At the DFT (r2SCAN) level, Co₂BaSi₂ [I4/mmm, #139] (remark: doubtful: it includes the strain energy of another functional's geometry) shows a ΔEf of -0.39 eV/atom. According to hybrid DFT (HSE06), Si₄H₈N₂S₂ [C2/c, #15] (remark: doubtful: it includes the strain energy of another functional's geometry) has a ΔEf of -0.19 eV/atom. At the vdW-DF-cx level, Si6H16O4P2 [P-1] (remark: doubtful: it includes the strain energy of another functional's geometry) shows a ΔEf of -0.50 eV/atom. At the r²SCAN+rVV10 level, AlMn₃B₄ [Pmmm, #47] (remark: doubtful) shows a ΔEf of -0.34 eV/atom. According to LAK, TiGeSe₄O₁₂ [P1̄, #2] (remark: doubtful: it includes the strain energy of another functional's geometry) has a ΔEf of -1.46 eV/atom. At the DFT (r2SCAN) level, Ni₃Hf₃Ge₂Si [P6̄2m, #189] shows a ΔEf of -0.77 eV/atom. According to DFT (PBEsol), AlMnCu₂O₄ [P3̄m1, #164] (remark: doubtful) has a ΔEf of -1.70 eV/atom. At the DFT (PBEsol) level, GaAlZnFeSc₄ [R3m, #160] shows a ΔEf of -0.42 eV/atom. At the DFT (LDA) level, AgCu4NiSn2 [Pm] (remark: doubtful: it includes the strain energy of another functional's geometry) shows a ΔEf of 0.01 eV/atom. According to SCAN+rVV10, H4PbNCl3 [R3] has a ΔEf of -0.89 eV/atom. At the hybrid DFT (HSE06) level, ScCuTe2 [R-3m] shows a ΔEf of -0.85 eV/atom. At the r²SCAN+D3(BJ) level, ordered Ti₀.₈Zr₀.₂S₂ [P3̄m1, #164] shows a ΔEf of -1.61 eV/atom. According to r²SCAN+rVV10, HfSTe [P6̄m2, #187] has a ΔEf of -1.17 eV/atom. According to hybrid DFT (HSE06), ordered Cs₁.₅K₀.₅AgAs [Pm, #6] has a ΔEf of -0.41 eV/atom. At the DFT (PBEsol) level, Mn2CoIn [F-43m] (remark: doubtful) shows a ΔEf of 0.16 eV/atom. According to PET-OMat-S (machine-learned potential), Cu₃Ru₂ [R3̄m, #166] has a ΔEf of 0.13 eV/atom. According to r²SCAN+rVV10, SnSTe [P2/m] has a ΔEf of -0.33 eV/atom. According to DFT (PBEsol), ScSrS₂ [Imma, #74] (ordered variant in P1̄) has a ΔEf of -1.97 eV/atom. According to hybrid DFT (HSE06), ordered Mg₀.₅Hg₀.₂₅Zn₀.₂₅S [R3m, #160] (ordered, space group R3m, 30% unlike pairs) has a ΔEf of -1.05 eV/atom. At the DFT (PBEsol) level, Mn2Pt3Al [P4mm] shows a ΔEf of -0.37 eV/atom. According to r²SCAN-L, ordered FeIr₂In₀.₇₅Ga₀.₂₅ [Pm3̄m, #221] (remark: doubtful: it includes the strain energy of another functional's geometry) has a ΔEf of -0.09 eV/atom. At the SevenNet-l3i5 (machine-learned potential) level, CaSrCsO₆I [R3, #146] shows a ΔEf of -1.71 eV/atom. According to DFT (r2SCAN), VTaO₄ [Pmn2₁, #31] has a ΔEf of -2.92 eV/atom. According to r²SCAN+rVV10, SnAsS₃ [R3̄, #148] has a ΔEf of -0.22 eV/atom. According to r²SCAN+rVV10, L12 Pt₃V has a ΔEf of -0.52 eV/atom. Experimentally, Pt3V (I4/mmm) has a formation enthalpy of -110 kJ/mol, or -0.284 eV/atom (direct synthesis calorimetry at 1473 K). According to PET-OMat-S (machine-learned potential), Fe7Pt2Pd5 [P4/mmm] has a ΔEf of -0.11 eV/atom. According to DFT (r2SCAN), BiAg₆SbTe₄Se₄ [P1, #1] has a ΔEf of -0.09 eV/atom. At the DFT (PBEsol) level, HgNaSe [C2/m, #12] shows a ΔEf of -0.55 eV/atom. According to r²SCAN+D3(BJ), GeBiTe₃ [P3̄1m, #162] has a ΔEf of -0.19 eV/atom. At the RPA@r²SCAN level, SrHOCl [P3m1, #156] shows a ΔEf of -2.32 eV/atom. According to optB88-vdW, Nb₅TaC₆ [Amm2, #38] (remark: doubtful: it includes the strain energy of another functional's geometry) has a ΔEf of -0.27 eV/atom. At the DFT (PBEsol) level, Bi₂Lu₆O [Fm3̄m, #225] shows a ΔEf of -0.84 eV/atom.